Computed values

[PET-OMat-S (machine-learned potential)] FeVN2 (space group P-4m2), point defect Cr(V), on 1 of 8 sublattice sites: substitution energy = 0.78 eV
[optB88-vdW] (100) ScCsF4 surface (space group I-4m2), film 12.2 angstroms in thickness: electron affinity = 2.63 eV
[DFT (PBEsol)] B2 RuSc: lattice constant a = 3.169 Å, density = 7.622 g/cm³, mean distance to the nearest neighbour = 2.744 Å, mean distance from Sc to its 8 nearest neighbours = 2.744 Å [lab value: a = 3.203 Å (experimental lattice constant quoted from earlier work), density 7.4 g/cm³ (B2)]
[DFT (PBE)] VCu3Se4 (space group P-43m): volume = 22.5 Å³ per atom
[DFT (PBE)] ZnCdSSe (space group P3m1), point defect Br(Se) (next to 3 Cd and 1 Zn), on 1 of 8 sublattice sites: lattice constant a = 4.110 Å, lattice constant c = 13.81 Å, mean distance from the doped site to its 4 nearest neighbours = 2.814 Å, change in volume per atom = 1.659 %
[DFT (PBE)] (11-20) ordered In0.5Ga0.5As surface (space group P3m1), film 4.1 angstroms in thickness: ionization potential = 5.39 eV
[DFT-LDA] CrSi (space group P213), (001) surface, 11.4 Å film (remark: doubtful): surface energy = 2.56 J/m²
[DFT (PBE)] NiTiSi2 (space group Pmn21): density of states within about 0.4 eV of the Fermi level = 0.410 states/eV per atom
[DFT (PBEsol)] Hg6ScZr (space group P-6m2): density of states within about 0.4 eV of the Fermi level = 0.522 states/eV per atom
[r2SCAN meta-GGA] ordered Hf0.75Zr0.25N (space group Pm-3m), point defect O(N) (next to 4 Hf and 2 Zr), on 1 of 16 sublattice sites: lattice constant a = 4.534 Å, mean distance from the doped site to its 6 nearest neighbours = 2.368 Å, change in volume per atom = 0.224 %
[PBE0@PBE] ordered Si0.5Ge0.5 (space group C2/m): calculated band gap = 1.66 eV [lab value: Si0.5Ge0.5 (alloy, amorphous): optical gap 1.45 eV (film, hydrogenated a-Si,Ge:H, about 50 at.% Ge, glow discharge, Tauc plot)]
[PET-OMat-S (machine-learned potential)] In3ZnSe3S (space group Pm-3m): Poisson's ratio (Hill average) = 0.310, longitudinal speed of sound in a polycrystal = 3.636 km/s, transverse speed of sound in a polycrystal = 1.907 km/s, elastic Debye temperature = 221.3 K
[DFT (PBE)] PtZrSi (space group Pnma): lattice constant a = 6.647 Å, lattice constant b = 3.921 Å, lattice constant c = 7.604 Å, density = 10.54 g/cm³, mean distance to the nearest neighbour = 2.586 Å, shortest distance between two atoms = 2.492 Å [lab value: a = 6.597, b = 3.902, c = 7.54 Å (powder XRD, on the paper's own axes)]
[r2SCAN meta-GGA] CoPtGeSi (space group Pmn21), (100) surface, 3.5 Å film: work function = 4.80 eV
[SCAN] GaTlSSe, neutral point defect S(Se) in a sheet, 36-site supercell (remark: doubtful): electron affinity = 4.81 eV
[DFT-LDA] In2Ca (space group P63/mmc): density of states within about 0.2 eV of the Fermi level = 0.165 states/eV per atom
[DFT (PBE)] PbSiAsSb (space group R3m), sheet, 1 ML: calculated smallest direct gap = 0.919 eV
[AM05] (10-10) wurtzite AlSb surface, film 3.8 angstroms in thickness (remark: doubtful: it includes the strain energy of another functional's geometry): surface energy = 0.48 J/m²
[DFT (PBE)] (11-20) ordered AlP0.6As0.4 surface (space group R3m), film 3.9 angstroms in thickness: ionization potential = 5.95 eV
[r2SCAN meta-GGA] GaNbO4 (space group Cmmm), (010) surface, 6.7 Å film: calculated band gap = 3.38 eV
[DFT (PBEsol)] Cr3B4 (space group Immm): energy of formation = -0.51 eV per atom [lab value: formation enthalpy -281.2 kJ/mol, or -0.4163 eV/atom (orthorhombic, 298 K)]
[DFT (PBE)] (11-20) hexagonal La2O2S surface, film 8.1 angstroms in thickness: mean distance to the nearest neighbour = 2.428 Å, distance between the film's outermost nuclei = 6.207 Å, shortest distance between two atoms = 2.273 Å
[PET-OMat-S (machine-learned potential)] (001) ordered NiGe0.5Si0.5 surface (space group P21), film 14.1 angstroms in thickness: surface energy = 0.68 J/m²
[DFT (PBE)] Ge2Sn (space group P3m1): density of states within about 0.4 eV of the Fermi level = 0.145 states/eV per atom
[DFT (PBEsol)] AlInCu2O4 (space group P-3m1), point defect Cd(Cu), on 1 of 8 sublattice sites: calculated widest gap near the Fermi level = 0.281 eV, calculated gap between filled and empty levels = 0.000 eV
[HSE06 hybrid DFT] (110) zinc-blende GaAs surface (space group F-43m), film 10.1 angstroms in thickness: calculated band gap = 1.37 eV [lab value: bulk GaAs (zincblende, F-43m): band gap 1.42 eV (300 K, spectroscopic ellipsometry)]
[r2SCAN meta-GGA] Hg3Li (space group P63/mmc), point defect Cu(Li), 1-in-6 doping, with +1.2% equibiaxial strain parallel to (0001) (remark: doubtful: it includes the strain energy of another functional's geometry): substitution energy = 1.72 eV
[PBE+D3(BJ)] Sn2TiS6 (space group C2/m), sheet, 2L: cleavage energy = 0.37 J/m²
[PBE+D3(BJ)] As2Se3 (space group P21/c), sheet, 1 ML: ionization potential = 5.24 eV
[r2SCAN meta-GGA] A-type Lu2O3 (space group P-3m1), (10-11) surface, 8.1 Å film: electron affinity = 1.81 eV [lab value: Lu2O3 (Ia-3): electron affinity 2 eV]
[DFT-LDA] Cu2Sn4CdCaO8 (space group I4mm) (remark: doubtful): density of states within about 0.4 eV of the Fermi level = 0.237 states/eV per atom
[r2SCAN meta-GGA] (10-10) InSc2N3 surface (space group P-3m1), film 5.6 angstroms in thickness: work function = 2.89 eV